Task: estimate the AM05 result for thenardite-type cadmium orthosilicate.
Answer: lattice constant a 6.030 Å, lattice constant b 9.883 Å and lattice constant c 11.804 Å
As measured, Cd2SiO4 (Fddd) has a = 6.011 Å (single crystal, single-crystal X-ray diffraction, on the paper's own axes).

Task: estimate the revPBE+D3 result for Cr2O3 in R-3c.
Answer: lattice constant a 4.917 Å and lattice constant c 13.740 Å
Experimentally, Cr2O3 (R-3c) has a = 4.961, c = 13.599 Å.

Task: estimate the rVV10 result for monoclinic hafnium oxide.
Answer: lattice constant a 5.179 Å, lattice constant b 5.231 Å, lattice constant c 5.366 Å and cell angle β 99.42 degrees
Experiment gives it a = 5.116, b = 5.172, c = 5.295 Å (on the paper's own axes).

Q: What does rev-vdW-DF2 give for orthorhombic lithium nickel phosphate in Pnma, No. 62?
A: The lattice constant a is 10.017 Å, the lattice constant b is 5.858 Å and the lattice constant c is 4.688 Å.
In the lab, it shows a = 10.036, b = 5.856, c = 4.676 Å (powder X-ray diffraction, on the paper's own axes).

Task: estimate the BLYP result for wurtzite CdSe in P63mc.
Answer: lattice constant a 4.466 Å and lattice constant c 7.306 Å
As measured, it has a = 4.3, c = 7.007 Å (wurtzite).

Task: estimate the vdW-DF3-opt2 result for D03 triiron silicide.
Answer: lattice constant a 5.564 Å
As measured, it has a = 5.653 Å.

Q: What does vdW-DF3-opt2 give for farringtonite (magnesium phosphate)?
A: The lattice constant a is 5.104 Å, the lattice constant b is 8.242 Å, the lattice constant c is 8.868 Å and the cell angle β is 121.12 degrees.
In experiments on it, a = 10.215, b = 4.739, c = 5.907 Å (chopinite (Mg-sarcopside), Mg3(PO4)2-II, 298 K, P21/a setting, powder XRD, on the paper's own axes).

Q: What does HSEsol give for TiNiSb in F-43m?
A: The lattice constant a is 5.862 Å.
Experimentally, it has a = 5.872 Å (diffraction).

Q: What does vdW-DF3-opt2 give for CsCu2I3 in Cmcm?
A: The lattice constant a is 10.006 Å, the lattice constant b is 13.031 Å and the lattice constant c is 6.219 Å.
Experimentally, it has a = 10.548, b = 13.172, c = 6.097 Å (diffraction, on the paper's own axes).

Q: What does revPBE give for tetragonal γ-lithium aluminate?
A: The lattice constant a is 5.270 Å and the lattice constant c is 6.355 Å.
Measurements on it find a = 5.169, c = 6.268 Å.

Task: estimate the GGA-PBEsol result for tetragonal zinc bromide in I4<sub>1</sub>/acd, No. 142.
Answer: lattice constant a 11.860 Å and lattice constant c 21.248 Å
Measurements on it find a = 11.389, c = 21.773 Å (diffraction).

Q: What does SCAN give for orthorhombic zinc selenite in Pbca, No. 61?
A: The lattice constant a is 6.204 Å, the lattice constant b is 11.966 Å and the lattice constant c is 7.199 Å.
As measured, ZnSeO3 (Pbca) has a = 6.225, b = 11.976, c = 7.188 Å (diffraction, on the paper's own axes).

Q: What does revPBE+D3 give for SmPO4 in P21/c?
A: The lattice constant a is 6.374 Å, the lattice constant b is 6.914 Å, the lattice constant c is 8.078 Å and the cell angle β is 126.18 degrees.
Experiment gives it b = 6.89 Å (powder X-ray diffraction, on the paper's own axes).

Task: estimate the optB88-vdW result for triclinic copper tungstate.
Answer: lattice constant a 4.725 Å, lattice constant b 4.916 Å, lattice constant c 5.936 Å, cell angle α 87.65 degrees, cell angle β 82.31 degrees and cell angle γ 87.10 degrees
Experiment gives CuWO4 (P-1) a = 4.709, b = 5.845, c = 4.884 Å (triclinic cuproscheelite, powder x-ray diffraction, on the paper's own axes).

Q: What does GGA-PBE give for monoclinic As1 Rb3 S11 Ta2 in Cc, No. 9?
A: The lattice constant a is 14.791 Å, the lattice constant b is 13.478 Å, the lattice constant c is 9.879 Å and the cell angle β is 97.65 degrees.

Q: What does rVV10 give for LiI in Fm-3m?
A: The lattice constant a is 6.006 Å.
Measurements on it find a = 6 Å (rock salt, X-ray diffraction).

Task: estimate the r2SCAN+D4 result for Nb<sub>2</sub>CAs MAX phase.
Answer: lattice constant a 3.335 Å and lattice constant c 11.864 Å
In experiments on it, a = 3.324 Å (powder, X-ray diffraction).

Task: estimate the r2SCAN0 result for orthorhombic indium(I) bromide in Cmcm, No. 63.
Answer: lattice constant a 4.546 Å, lattice constant b 12.559 Å and lattice constant c 4.640 Å
Experimentally, it has a = 4.46, b = 12.39, c = 4.73 Å (diffraction, on the paper's own axes).

Q: What does revPBE give for PbCuAsS3 in Pmn21?
A: The lattice constant a is 7.743 Å, the lattice constant b is 8.389 Å and the lattice constant c is 9.320 Å.
Experiment gives PbCuAsS3 (Pmn21) a = 7.634, b = 8.076, c = 8.737 Å (diffraction, on the paper's own axes).

Q: What does vdW-DF2 give for trigonal Cs1 O12 Se2 Ta3 in P-3m1, No. 164?
A: The lattice constant a is 5.680 Å and the lattice constant c is 10.739 Å.
As measured, Cs1 O12 Se2 Ta3 (P-3m1) has a = 5.515, c = 10.571 Å (293 K, diffraction).

Task: estimate the DFT-LDA result for orthorhombic silver pyrovanadate in Pbca, No. 61 (remark: it relaxed far from the starting structure).
Answer: lattice constant a 11.072 Å, lattice constant b 12.906 Å and lattice constant c 18.531 Å

Q: What does rVV10 give for ottemannite Sn2S3 in Pnma?
A: The lattice constant a is 9.025 Å, the lattice constant b is 3.856 Å and the lattice constant c is 14.077 Å.
When it is measured, a = 8.878, b = 3.751, c = 14.02 Å (diffraction, on the paper's own axes).

Task: estimate the SCAN result for trigonal lithium hexafluorozirconate.
Answer: lattice constant a 4.930 Å and lattice constant c 4.631 Å
As measured, it has a = 4.973, c = 4.658 Å (diffraction).

Q: What does GGA-PBE give for rhombohedral lithium molybdate in R-3, No. 148?
A: The lattice constant a is 14.520 Å and the lattice constant c is 9.677 Å.
Measurements on it find a = 14.24 Å.